DFT results

Task: estimate the DFT-PBEsol result for MoWC [No. 156] (-1.5% [1-100] uniaxial strain).
Answer: cell parameter a 2.998 Å, cell parameter along the c axis 4.659 Å, volumetric mass density 13.24 g cm⁻³, mean distance to the closest neighbouring atom 2.093 Å, smallest first-neighbour distance of molybdenum 2.091 Å and longest Mo–X distance (X = first-shell neighbor) 2.102 Å

Task: estimate the rev-vdW-DF2 result for H2NiO2 [P-3m1].
Answer: cell parameter a 3.143 Å, cell parameter along the c axis 4.445 Å, volumetric mass density 4.049 g cm⁻³ and mean distance to the closest neighbouring atom 1.198 Å
Experimentally, it has a = 3.123, c = 4.604 Å (CdI2 type) and a density of 3.94 g/cm³ (X-ray).

Q: What does DFT-r2SCAN give for diamond cubic Si?
A: The cell parameter a is 5.444 Å, the volumetric mass density is 2.312 g cm⁻³ and the mean distance to the closest neighbouring atom is 2.357 Å.
In the lab, it shows a = 5.43 Å (face-centred cubic) and a density of 2.33 g/cm³ (bulk).

Q: What does DFT-PBEsol give for In7P5As2 [No. 44] (Imm2 atomic arrangement with 29% mixed pairs)?
A: The cell parameter a is 4.202 Å, the cell parameter along the b axis is 29.41 Å, the cell parameter along the c axis is 5.930 Å, the volumetric mass density is 5.023 g cm⁻³ and the mean distance to the closest neighbouring atom is 2.557 Å.

Task: estimate the DFT-PBE result for SnSi4 [Cm] (-1% biaxial strain in the (010) plane).
Answer: cell parameter a 13.22 Å, cell parameter along the b axis 4.046 Å, cell parameter along the c axis 9.756 Å, volumetric mass density 3.375 g cm⁻³, mean distance to the closest neighbouring atom 2.394 Å and smallest first-neighbour distance of tin 2.556 Å

Q: What does rVV10 give for WNbS4 [No. 187]?
A: The cell parameter a is 3.292 Å, the cell parameter along the c axis is 12.34 Å, the volumetric mass density is 5.808 g cm⁻³ and the mean distance to the closest neighbouring atom is 2.471 Å.

Q: What does DFT-PBEsol give for SnHfMg4O8 [No. 10]?
A: The cell parameter a is 5.156 Å, the cell parameter along the b axis is 3.079 Å, the cell parameter along the c axis is 9.860 Å, the volumetric mass density is 5.542 g cm⁻³, the mean distance to the closest neighbouring atom is 2.035 Å and the conventional unit-cell parameter β is 90.46 deg.

Q: What does DFT (LDA) give for ReMoO6 [P4/mmm] (+1% biaxial strain in the (001) plane)?
A: The cell parameter a is 5.346 Å, the cell parameter along the c axis is 3.734 Å, the volumetric mass density is 5.885 g cm⁻³, the mean distance to the closest neighbouring atom is 1.866 Å and the strain perpendicular to the (001) plane is -0.148 %.

Task: estimate the PBE+D3(BJ) result for Al2SeS [R3m] (-1.2% biaxial strain in the (0001) plane).
Answer: cell parameter a 3.593 Å, cell parameter along the c axis 48.26 Å, volumetric mass density 3.047 g cm⁻³, mean distance to the closest neighbouring atom 2.370 Å, smallest first-neighbour distance of aluminum 2.324 Å and longest Al–X distance (X = first-shell neighbor) 2.572 Å

Q: What does DFT-PBEsol give for Sn3CdPb2Te6 [No. 123]?
A: The cell parameter a is 4.450 Å, the cell parameter along the c axis is 18.81 Å, the volumetric mass density is 7.351 g cm⁻³, the mean distance to the closest neighbouring atom is 3.084 Å, the smallest first-neighbour distance of tin is 3.062 Å and the longest Sn–X distance (X = first-shell neighbor) is 3.182 Å.

Q: What does DFT-PBE give for ordered Ge0.125Si0.875C [No. 156]?
A: The cell parameter a is 3.113 Å, the cell parameter along the c axis is 20.40 Å, the volumetric mass density is 3.543 g cm⁻³, the mean distance to the closest neighbouring atom is 1.902 Å, the smallest first-neighbour distance of silicon is 1.893 Å and the longest Si–X distance (X = first-shell neighbor) is 1.906 Å.

Q: What does PBE+U give for Zn3FeCsF9 [No. 188]?
A: The cell parameter a is 7.561 Å and the cell parameter along the c axis is 11.17 Å.

Q: What does DFT-PBE give for NiIrMn6N2 [No. 225]?
A: The cell parameter a is 7.724 Å, the volumetric mass density is 8.770 g cm⁻³ and the mean distance to the closest neighbouring atom is 2.091 Å.

Q: What does DFT-PBE give for NiCo2FeB4 [No. 6]?
A: The cell parameter a is 3.933 Å, the cell parameter along the b axis is 3.035 Å, the cell parameter along the c axis is 5.249 Å, the volumetric mass density is 7.307 g cm⁻³, the mean distance to the closest neighbouring atom is 1.958 Å and the conventional unit-cell parameter β is 90.83 deg.

Q: What does rev-vdW-DF2 give for Sn2S3O12 [No. 148]?
A: The cell parameter a is 8.512 Å, the cell parameter along the c axis is 22.83 Å, the volumetric mass density is 3.656 g cm⁻³, the mean distance to the closest neighbouring atom is 1.571 Å, the smallest first-neighbour distance of sulfur is 1.452 Å and the longest S–X distance (X = first-shell neighbor) is 1.529 Å.

Task: estimate the DFT-PBEsol result for Li4TeSeO8 [Amm2] (+3% biaxial strain in the (001) plane).
Answer: cell parameter a 6.462 Å, cell parameter along the b axis 6.014 Å, cell parameter along the c axis 8.532 Å, volumetric mass density 3.629 g cm⁻³, mean distance to the closest neighbouring atom 1.814 Å and smallest first-neighbour distance of selenium 1.668 Å

Task: estimate the DFT-PBEsol result for ordered InP0.5As0.5 [No. 115].
Answer: cell parameter a 4.231 Å, cell parameter along the c axis 5.970 Å, volumetric mass density 5.214 g cm⁻³, mean distance to the closest neighbouring atom 2.575 Å, smallest first-neighbour distance of arsenic 2.618 Å and longest As–X distance (X = first-shell neighbor) 2.618 Å

Task: estimate the DFT-PBEsol result for Sn3S2Se [No. 71] (biaxially strained by -1% in the (100) plane).
Answer: cell parameter a 4.137 Å, cell parameter along the b axis 5.756 Å, cell parameter along the c axis 12.18 Å, volumetric mass density 5.716 g cm⁻³, mean distance to the closest neighbouring atom 2.867 Å and smallest first-neighbour distance of sulfur 2.861 Å

Task: estimate the DFT-PBEsol result for AuNi [No. 12] (biaxially strained by -2% in the (100) plane).
Answer: cell parameter a 9.437 Å, cell parameter along the b axis 2.711 Å, cell parameter along the c axis 4.392 Å, volumetric mass density 15.83 g cm⁻³, mean distance to the closest neighbouring atom 2.512 Å and smallest first-neighbour distance of nickel 2.438 Å

Q: What does DFT-PBE give for Ru3LaSi2 [No. 191]?
A: The cell parameter a is 5.700 Å, the cell parameter along the c axis is 3.593 Å, the volumetric mass density is 8.183 g cm⁻³ and the mean distance to the closest neighbouring atom is 2.579 Å.
As measured, it has a = 5.676, c = 3.558 Å (powder XRD at room temperature).

Task: estimate the DFT-r2SCAN result for W2NbTaO8 [No. 35].
Answer: cell parameter a 6.971 Å, cell parameter along the b axis 6.984 Å, cell parameter along the c axis 5.689 Å, volumetric mass density 9.227 g cm⁻³, mean distance to the closest neighbouring atom 1.996 Å and smallest first-neighbour distance of oxygen 1.931 Å

Task: estimate the DFT-PBE result for RuZrSr2O6 [No. 123].
Answer: cell parameter a 4.083 Å, cell parameter along the c axis 8.132 Å, volumetric mass density 5.679 g cm⁻³, mean distance to the closest neighbouring atom 2.176 Å, smallest first-neighbour distance of zirconium 2.041 Å and longest Zr–X distance (X = first-shell neighbor) 2.092 Å

Task: estimate the PBE+U result for NiCoNaF6 [No. 102].
Answer: cell parameter a 4.815 Å and cell parameter along the c axis 9.488 Å

Q: What does DFT-r2SCAN give for Zr2WMoN4 [Cm] (+0.5% biaxial strain in the (001) plane)?
A: The cell parameter a is 12.77 Å, the cell parameter along the b axis is 3.006 Å, the cell parameter along the c axis is 5.106 Å, the volumetric mass density is 9.583 g cm⁻³, the mean distance to the closest neighbouring atom is 2.209 Å and the smallest first-neighbour distance of zirconium is 2.242 Å.

Task: estimate the DFT-PBE result for rock-salt ScSb [Fm-3m].
Answer: cell parameter a 5.891 Å, volumetric mass density 5.416 g cm⁻³ and mean distance to the closest neighbouring atom 2.946 Å
Measurements on it find a = 5.86 Å (rock-salt).

Task: estimate the DFT-PBE result for CuZnAlSb2 [Pmmm].
Answer: cell parameter a 3.076 Å, cell parameter along the b axis 4.069 Å, cell parameter along the c axis 8.750 Å, volumetric mass density 6.056 g cm⁻³ and mean distance to the closest neighbouring atom 2.708 Å

Task: estimate the DFT (LDA) result for ordered Hf0.5Ti0.5Si [No. 26] (biaxially strained by +3% in the (001) plane).
Answer: cell parameter a 3.775 Å, cell parameter along the b axis 10.40 Å, cell parameter along the c axis 6.469 Å, volumetric mass density 7.387 g cm⁻³, mean distance to the closest neighbouring atom 2.546 Å and smallest first-neighbour distance of hafnium 2.645 Å

Q: What does DFT-r2SCAN give for CuPt [No. 156]?
A: The cell parameter a is 2.706 Å, the cell parameter along the c axis is 12.92 Å, the volumetric mass density is 15.72 g cm⁻³, the mean distance to the closest neighbouring atom is 2.589 Å, the smallest first-neighbour distance of platinum is 2.629 Å and the longest Pt–X distance (X = first-shell neighbor) is 2.905 Å.
Experimentally, CuPt (hongshiite, R-3m) has a density of 15.63 g/cm³.

Q: What does PBE+D3(BJ) give for 1T-HfSe2 [P-3m1]?
A: The cell parameter a is 3.715 Å, the cell parameter along the c axis is 6.078 Å, the volumetric mass density is 7.689 g cm⁻³, the mean distance to the closest neighbouring atom is 2.666 Å and the shortest distance between hafnium and a neighbouring atom is 2.666 Å.
Experiment gives it a = 3.742, c = 6.16 Å and a density of 7.46 g/cm³.

Task: estimate the DFT-PBE result for MnFe4Pt2Ni3 [Pm] (-1% uniaxial strain along [010]).
Answer: cell parameter a 6.366 Å, cell parameter along the b axis 2.639 Å, cell parameter along the c axis 7.758 Å, volumetric mass density 11.14 g cm⁻³, mean distance to the closest neighbouring atom 2.527 Å and smallest first-neighbour distance of nickel 2.518 Å

Task: estimate the DFT-PBE result for CuRb4PBr3 [No. 187].
Answer: cell parameter a 10.15 Å, cell parameter along the c axis 4.269 Å, volumetric mass density 2.947 g cm⁻³, mean distance to the closest neighbouring atom 3.141 Å, smallest first-neighbour distance of copper 2.135 Å and longest Cu–X distance (X = first-shell neighbor) 2.135 Å

Q: What does PBE+D3(BJ) give for ScCuAsCl [No. 160]?
A: The cell parameter a is 3.838 Å, the cell parameter along the c axis is 20.83 Å, the volumetric mass density is 4.104 g cm⁻³ and the mean distance to the closest neighbouring atom is 2.457 Å.